{"compound": "cubic barium zinc tungstate", "space_group": "Fm-3m, no. 225", "method": "r²SCAN", "crystal cohesive energy [eV/atom]": 5.74}
{"compound": "monoclinic BaGa2Si2O8", "space_group": "C2/c, no. 15", "method": "revPBE", "calculated E_gap [eV]": 4.04}
{"compound": "CaC2-type strontium acetylide", "lab value": "formation enthalpy = -75 kJ/mol (tetragonal, 298.15 K)", "method": "BEEF-vdW, with its ensemble's spread", "heat of formation [eV/atom]": -0.14}
{"compound": "rock-salt SnTe", "space_group": "Fm-3m", "lab value": "zone-centre TO phonon = 3.2 meV (rock salt, 4 K)", "method": "PET-OMAD, harmonic, on a structure that the potential relaxed and DFT didn't", "TO phonon wavenumber at the Brillouin zone centre [cm^-1]": 31.5}
{"compound": "BiTaO4", "space_group": "Pnna", "lab value": "BiTaO4 (phase not stated): static permittivity = 43.5 (ceramic, at microwave frequency)", "method": "HSE06+D3", "total (electronic + ionic) dielectric constant": 54.6}
{"compound": "tetragonal LaCoGe3", "space_group": "I4mm, no. 107", "method": "PBEsol", "compressional wave velocity vp [km/s]": 4.98, "transverse elastic wave velocity [km/s]": 2.83, "Debye temperature [K]": 356}
{"compound": "α-aluminium hydride", "lab value": "AlH3 (Pnnm): volume = 9.52 Å³/atom (293 K, diffraction)", "method": "r2SCAN+rVV10", "mean atomic volume [Å³/atom]": 8.2}
{"compound": "rock-salt sodium fluoride", "space_group": "Fm-3m, no. 225", "lab value": "zone-centre TO phonon = 239 cm⁻¹ (table mostly at 300 K)", "method": "B3LYP", "TO phonon wavenumber at the Brillouin zone centre [cm^-1]": 238}
{"compound": "orthorhombic Cs2CuNbSe4", "space_group": "Fddd, no. 70", "lab value": "a = 5.804, b = 14.486, c = 25.418 Å (293 K, X-ray diffraction, on the paper's own axes)", "method": "r2SCAN+rVV10", "lattice parameter along the a axis [angstrom]": 5.773, "lattice constant b [angstrom]": 14.454, "lattice constant c [angstrom]": 25.259}
{"compound": "half-Heusler MnIrSn", "method": "HSEsol", "remark": "in its own antiferromagnetic order", "magnetic moment [Bohr magnetons per atom]": 0.00}
{"compound": "Sr2CdGe2OS6", "space_group": "P-421m", "method": "rVV10", "mean atomic volume [Å³/atom]": 24.6}
{"compound": "orthorhombic caesium tin iodide", "space_group": "Pnma, no. 62", "lab value": "volume = 43.59 Å³/atom (300 K, diffraction)", "method": "PBE0", "remark": "it relaxed far from the starting structure", "mean atomic volume [Å³/atom]": 47.7}
{"compound": "tetragonal potassium azide", "space_group": "I4/mcm, no. 140", "lab value": "size of the birefringence = 0.14 (at 589 nm, approximate value)", "method": "PBE", "remark": "of the electrons alone, at long wavelengths", "optical refractive index": 1.57, "linear birefringence": 0.224}
{"compound": "Ti3GeC2", "space_group": "P63/mmc", "lab value": "bulk modulus = 197 GPa (powder, diamond-anvil X-ray diffraction)", "method": "HSE06", "bulk modulus B0 [GPa]": 195}
{"compound": "2-manganese tetraphosphide", "space_group": "P-1, no. 2", "lab value": "MnP4 (monoclinic 8-layer (8L), C2/c): band gap = 0.28 eV (single crystal, thermal gap, twice the resistivity activation energy, resistivity vs temperature)", "method": "r²SCAN", "calculated lowest direct bandgap [eV]": 0.72}
{"compound": "orthorhombic Sr2Bi2O5", "space_group": "Pnma, no. 62", "method": "optB86b-vdW", "calculated E_gap [eV]": 2.27}
{"compound": "β-Bi2Mo2O9", "method": "PBEsol", "remark": "the highest polar mode's", "TO phonon wavenumber at the Brillouin zone centre [cm^-1]": 903}
{"compound": "columbite cobalt(II) niobate", "lab value": "volume = 11.32 Å³/atom (diffraction)", "method": "HSEsol", "mean atomic volume [Å³/atom]": 11.0}
{"compound": "monoclinic BaSnS2", "space_group": "P2_1/c, no. 14", "system": "geometry optimized at the r²SCAN+rVV10 level", "lab value": "band gap = 2.4 eV (monoclinic)", "method": "LAK", "calculated lowest direct bandgap [eV]": 2.36}
{"compound": "cubic gallium monoarsenide", "lab value": "formation enthalpy = -17 kcal/mol (298 K)", "method": "PET-OMATPES (a learned potential that was trained on r2SCAN), at its own relaxed structure and not DFT's", "heat of formation [eV/atom]": -0.45}
{"compound": "SbF3", "space_group": "Ama2", "lab value": "volume = 16.76 Å³/atom (diffraction)", "method": "OFR2", "mean atomic volume [Å³/atom]": 16.0}
{"compound": "FeSi-type manganese silicide", "method": "r²SCAN", "crystal cohesive energy [eV/atom]": 4.28}
{"compound": "MnP-type iridium monosilicide", "space_group": "Pnma, no. 62", "method": "vdW-DF-cx", "magnetic moment [Bohr magnetons per atom]": 0.00}
{"compound": "trigonal calcium diiodide", "space_group": "P-3m1, no. 164", "method": "vdW-DF-cx", "mean atomic volume [Å³/atom]": 39.7}
{"compound": "rutile CrO2", "space_group": "P42/mnm", "lab value": "a = 4.423, c = 2.918 Å (rutile, powder XRD)", "method": "MS2", "lattice parameter along the a axis [angstrom]": 4.394, "lattice constant c [angstrom]": 2.925}
{"compound": "Tl2Cd2(SO4)3", "space_group": "P213", "method": "LAK", "heat of formation [eV/atom]": -1.58}
{"compound": "hexagonal Lu5In3", "space_group": "P6_3/mcm, no. 193", "method": "LDA", "mean atomic volume [Å³/atom]": 24.8}
{"compound": "chalcopyrite CdSnP2", "space_group": "I-42d", "system": "on the r2SCAN+rVV10 structure", "lab value": "band gap = 1.2 eV", "method": "PBEsol-1/2", "calculated E_gap [eV]": 1.25}
{"compound": "rock-salt europium monosulfide", "lab value": "a = 5.953 Å (NaCl type, powder, 303 K, X-ray diffraction)", "method": "PBEsol", "lattice parameter along the a axis [angstrom]": 5.727}
{"compound": "orthorhombic AgCd2GaS4", "space_group": "Pmn2_1, no. 31", "lab value": "volume = 23.30 Å³/atom (293 K, diffraction)", "method": "vdW-DF-cx", "mean atomic volume [Å³/atom]": 23.1}
{"compound": "senarmontite (diantimony trioxide)", "lab value": "a = 11.108 Å (alpha, cubic senarmontite, 20 K, powder neutron diffraction)", "method": "HSE06+D3", "lattice parameter along the a axis [angstrom]": 10.974}
{"compound": "monoclinic Ba6SbB3S12", "space_group": "P2_1/c, no. 14", "method": "AM05", "lattice parameter along the a axis [angstrom]": 12.859, "lattice constant b [angstrom]": 21.016, "lattice constant c [angstrom]": 8.391, "interaxial angle β [°]": 101.78}